First-principles data

As1 O1 Y1 Zn1 (space group P4/nmm) by LDA+SOC => average electron effective mass 0.26 m₀
Ni7 Rh1 (space group Fm-3m), ε_biax = -0.8% in the (001) plane by LDA => net magnetization 0.56 μB/atom
alpha-rhombohedral B, ε_biax = +0.8% in the (11-20) plane by LMBJ => harmonic average of the effective mass of holes over crystal directions 0.303 m₀ [observed: unstrained B (β-rhombohedral, R-3m): hole mass 1.8 m_e]
ordered Hf₀.₅Zr₀.₅Ag₄ (space group C2/m), +2.4% uniaxial strain parallel to [100] by PBEsol => atomic volume 17.6 Å^3/atom
Ag1 Cr1 F5 (space group Immm), magnetic ordering: ferromagnetic by PBEsol (remark: doubtful: the average over energy may be far from the value at the Fermi level itself, and can even change the other way) => density of states N(E) averaged over approximately EF ± 0.4 eV 0.604 states/eV per atom
ordered In₀.₅Al₀.₅P₀.₅As₀.₅ (space group P3m1), -3% uniaxial strain parallel to [1-100] by r2SCAN+D3(BJ) => harmonic average of the effective mass of holes over crystal directions 0.243 m₀, strain energy Es 6.984 meV atom⁻¹, uniaxial stress (+ tensile, − compressive) -3.056 GPa
Au1 Bi1 Pb1 (space group P3m1), ε_biax = -1% in the (0001) plane by r2SCAN => cell parameter a 4.436 Å, unit-cell parameter c 5.149 Å, mass density 11.60 g cm⁻³, mean NN distance 2.856 Å, min. Au–1NN distance 2.826 Å, longest center-to-vertex distance in the Au coordination polyhedron 2.915 Å
Pb5 S5 Sn1 Te1 (space group P3m1) by BEEF-vdW => atomic volume 30.3 Å^3/atom
Al3 Hg2 Rh1 (space group R-3m), at a pressure of 10 GPa by PET-OMat-S (machine-learned potential) => modulus of rigidity (Hill average) 31.01 GPa, aggregate Young's modulus Y (VRH) 86.49 GPa, elastic tensor component C11 159.3 GPa, elastic tensor component C12 107.3 GPa, elastic tensor component C13 114.8 GPa, elastic tensor component C33 284.2 GPa
Al2 Co3 Ga1 In1 (space group C2/m), ε_biax = -3% in the (001) plane by r2SCAN => density of states N(E) averaged over approximately EF ± 0.2 eV 0.381 states/eV per atom, electron spin polarization in an energy window around EF 24.61 %, maximum local spin moment 0.569 Bohr magnetons
Fe6 O1 (space group P-31m) by PBEsol => E_f -0.08 eV atom⁻¹
ordered In₀.₅Al₀.₅P₀.₂₅As₀.₇₅ (space group Cmmm), at a pressure of 8 GPa by PBEsol => atomic volume 18.5 Å^3/atom
Li3 O4 V1 (space group I-42m) by PBEsol => calculated band gap Eg 4.01 eV [observed: Li3 O4 V1 (Pmn21): optical gap 3.87 eV (single crystal, UV-visible transmission edge)]
C2 Hg1 N2 Se2 (space group C2/m), at a pressure of 0.5 GPa by GLLB-SC => harmonic average of the effective mass of holes over crystal directions 1.134 m₀
In1 Ni2 Sn1 (space group Ama2), at a pressure of 4 GPa by r2SCAN => atomic volume 15.6 Å^3/atom
Fe1 Nb1 O6 Pb2 (space group Fm-3m), +2.4% uniaxial strain parallel to [110] by PET-OMat-S (machine-learned potential) (remark: not the ground state) => atomic volume 13.1 Å^3/atom